crystal, space group, system, experiment, method, remark, result
Hf2ZrC2, R-3m, "Nb_Zr defect, 1 in every 7 substituted", -, OFR2, -, density of states within about 0.4 eV of the Fermi level 0.486 states/eV per atom
Sr2NiCu3Si2, P3m1, -, -, r²SCAN, -, energy of formation -0.36 eV/atom
CsAg3Br6, P1, "neutral Ag_i defect, 30-site supercell, all Δμ = 0 relative to the elemental phases", -, MACE-MPA-0+D3(BJ) (machine-learned potential), -, defect formation energy -0.61 eV
Mn3Co4Pt, P4mm, "neutral V_Co defect (next to 4 Co and 8 Mn), 32-atom simulation cell", -, PBEsol, doubtful, density of states within about 0.4 eV of the Fermi level 1.368 states/eV per atom; spin polarisation near the Fermi level -15.81 %; net spin moment of the cell 9.399 μB; largest spin moment on one atom 1.885 μB
Ca2IrPt3Al4, P-4m2, "neutral Ne interstitial, 30-atom cell", -, OFR2, -, density of states within about 0.4 eV of the Fermi level 0.398 states/eV per atom
Fe3Al2Si, P-3m1, "Zn_Si defect, 1 in every 9 substituted", -, r²SCAN, doubtful, substitution energy 0.90 eV
ordered Sn0.4Ge0.6, C2, "Bi_Sn defect (next to 2 Ge and 2 Sn), 1 in every 12 substituted", -, LDA, doubtful: it includes the strain energy of another functional's geometry, substitution energy 0.82 eV
Ca2Mg4Zn, R-3m, "(0001) slab, 22.2 Å thick", -, vdW-DF2, -, work function 3.84 eV
LiNbO2, P6_3/mmc, -, -, HISS, -, computed widest gap near the Fermi level 2.699 eV; computed gap between filled and empty levels 2.699 eV
NbVSi, Pnma, "(001) surface, 11.8 Å film", -, r²SCAN, -, work function 4.19 eV
Bi2S3, R-3c, -, Bi2S3 (Pnma): volume = 25.36 Å³/atom (diffraction), r²SCAN, -, volume 27.8 Å³/atom
LaAg3Al2, P6/mmm, "Au_Ag defect, 5.56% Au doping", -, r²SCAN, -, lattice constant a 5.754 Å; lattice constant c 4.241 Å; mean distance from the doped site to its 8 nearest neighbours 2.775 Å; change in volume per atom -0.053 %
Ti5Rh3, P63/mcm, "neutral Rh vacancy, 32-atom cell", -, r²SCAN, -, mean outward shift of the defect site's first shell of neighbours -0.012 Å; largest shift of a host atom 0.282 Å
ordered Ba0.25Sr0.75TaIr, I4mm, -, -, PET-MAD-S 1.6 (machine-learned potential), -, energy of formation -0.43 eV/atom
ordered Hg0.2Zn0.8S0.4Te0.6, R3m, "neutral V_S defect (site 1 of 2), 40-site supercell, all Δμ = 0 relative to the elemental phases", -, r2SCAN+D4, -, defect formation energy 4.04 eV
Zr3O, P6_322, "Co_Zr defect, 1 in every 18 substituted", -, r²SCAN, -, substitution energy 1.78 eV